DFT results

- In2Al3P5 in Imm2, (100)-plane biaxial strain: +2%: SCAN computed smallest valence-to-conduction band gap at the same k-point 1.440 eV
- B3 ZnO: MACE-MPA-0 (machine-learned potential) bulk modulus K 129 GPa [observed: ZnO (zincite, P63mc): bulk modulus 143.5 GPa (single crystal, 298 K, adiabatic)]
- Ti4C3 in R3m, under uniaxial strain of -1% in the [0001] direction: MEAM (force field) (remark: doubtful: it relaxed to a cell whose proportions differ from the given one's by over 8%) strain energy 1.147 meV/atom, uniaxial stress σ (positive in tension) -3.043 GPa
- InGaN2 in P3m1, 3 GPa: GW (G₀W₀@LDA) computed smallest valence-to-conduction band gap at the same k-point 1.102 eV [observed: In0.5Ga0.5N (alloy, wurtzite, P63mc): band gap 1.75 eV (film, 295 K, optical absorption)]
- ZnSiN2 in P3m1, +1.5% biaxial strain in the (0001) plane, other dimensions held: vdW-DF-cx computed band-gap energy 0.57 eV
- Ge3Si in P3m1, +1.8% shear, axes [1-100] and [0001]: DFT-PBEsol strain energy 0.838 meV/atom, τ_shear 0.704 GPa
- Ti2CS2 in I4/mmm, (001)-plane biaxial strain: +0.5%: DFT (LDA) (remark: doubtful) N(E) within ~0.2 eV of EF 0.291 states/eV per atom
- LaAuO2 in P-6m2: SevenNet-0 (machine-learned potential) (remark: doubtful: it relaxed to a cell whose proportions differ from the given one's by over 8%) volume per atom 19.8 Å3/atom
- SnSSe, two-dimensional structure: DFT-PBEsol electron affinity χ 5.23 eV
- Na2HCl in R-3m: PBEsol+D3(BJ) volume per atom 17.2 Å3/atom
- ZrBeSi in P63/mmc, (10-10) in-plane biaxial strain of +1.5%, no out-of-plane cell relaxation: CHGNet 0.3.0 (machine-learned potential) strain energy 5.092 meV/atom, mean in-plane stress (negative in compression) 3.795 GPa
- MgIn2SnO6 in P-6m2: MACE-MPA-0 (machine-learned potential) formation enthalpy -1.81 eV atom⁻¹